Calculated properties

At the r²SCAN level, CdZnGe4O10 in Amm2, No. 38 (at the lattice parameters of CdZnSn4O10) shows an average nearest-neighbour interatomic distance of 2.010 Å and an average of the 6 shortest interatomic distances from the Ge site of 2.052 Å. According to optB88-vdW, PdRuNi2Ge2Si2 in Pm, No. 6 (at p = 20 GPa) has a density of states N(E) averaged over approximately EF ± 0.4 eV of 0.239 states/eV per atom. At the GGA-PBEsol level, a 2D sheet of Bi2SSeTe (in-plane εxx = εyy = +0.75%) shows a strain energy per atom of 0.591 meV per atom and an average in-plane stress σ2D (+ tensile, − compressive) of 0.587 N/m. At the GGA-PBE level, Zr3HfO8 in Amm2, No. 38 (uniaxially strained by -3% along [100]) shows a volume of 11.4 Å3/atom. At the GGA-PBE level, GeSi2N4 in P21/m, No. 11 (+1.6% (001) biaxial strain, out-of-plane dimension fixed) shows a mean in-plane stress σ∥ (positive = tensile) of 7.585 GPa. At the PBE+D3(BJ) level, W4SSe7 in Pm shows a ΔEf of -0.61 eV/atom. At the r²SCAN level, thoria in I41/amd, No. 141 shows a ΔEf of -3.94 eV/atom. In experiments on ThO2 (Fm-3m), the formation enthalpy is -1220 kJ/mol, or -4.21 eV/atom (298 K). At the GGA-PBE level, GaLu3O6 in R3, No. 146 shows an electron effective mass m* of 0.36 m_0. At the GGA-PBE level, HfZrGe2O8 in I-4, No. 82 (+2% (001) biaxial strain, out-of-plane dimension fixed) shows a mean in-plane stress σ∥ (positive = tensile) of 9.975 GPa. At the MACE-MPA-0 (machine-learned potential) level, C36 NbCo2 in P63/mmc shows a volume of 12.8 Å3/atom. In the lab, NbCo2 (Fd-3m) shows a volume of 12.95 Å³/atom (diffraction). At the SevenNet-0 (machine-learned potential) level, Sc2YN3 in C2/m, No. 12 (remark: without LO-TO splitting) shows a maximum zone-center phonon frequency (no LO-TO splitting) of 654 cm^-1. At the PBE+D3(BJ) level, MoReS3Se in P3m1 (-1.5% biaxial strain in the (0001) plane) shows a lattice parameter a of 3.088 Å, a unit-cell edge length c of 12.50 Å, a crystallographic density Dx of 7.354 g/cc, an average nearest-neighbour interatomic distance of 2.414 Å, a distance from rhenium to the closest atom in its first coordination shell of 2.361 Å and a maximum first-shell bond length around rhenium of 2.595 Å.